DFT results

Heusler Co2MnSi
functional: PBE0
V/N: 11 Å³ per atom
measured: volume = 11.09 Å³/atom (diffraction)